| compound | space group | case | functional | remark | result | experiment |
|---|---|---|---|---|---|---|
| hexagonal BN (boron nitride) | P6̄m2 | - | TASK | - | theoretical minimum direct band gap 6.064 eV | BN (hexagonal (h-BN), P63/mmc): smallest direct gap 6.4 eV (film, 300 K, photocurrent spectroscopy) |
| cubic YNi₄Cu | F4̄3m | - | SevenNet-0 (machine-learned potential) | - | cell volume per atom 13.5 Å^3/atom | - |
| triclinic Mg₂AsP₇ | P1 | - | r2SCAN+D3(BJ) | - | theoretical minimum direct band gap 0.757 eV | - |
| hexagonal SnGe | P6̄m2 | -0.75% uniaxial strain along [0001] | PET-OMat-S (machine-learned potential) | - | cell volume per atom 29.9 Å^3/atom | - |
| orthorhombic Ga₂Al₃P₅ | Imm2 | - | DFT (PBEsol) | without LO-TO splitting | ω_max(Γ) 444 1/cm | - |
| rhombohedral SrCrF₆ | R3̄ | - | PET-OMat-S (machine-learned potential) | doubtful: it relaxed to a cell whose proportions differ from the given one's by over 8% | elastic tensor component C44 29.74 GPa; Poisson's ratio ν_H in the Hill approximation 0.155; polycrystalline longitudinal elastic wave velocity v_l 3.604 km/s; aggregate shear-wave velocity V_S 2.303 km/s; Debye temperature (elastic) 287.1 K | - |
| tetragonal NaLiS | P4/nmm | - | GW (G0W0 from LDA) | - | theoretical band gap 4.87 eV | - |
| LaNbSe4 | C2/c | - | hybrid DFT (HSE06) | - | theoretical band gap 0.33 eV | - |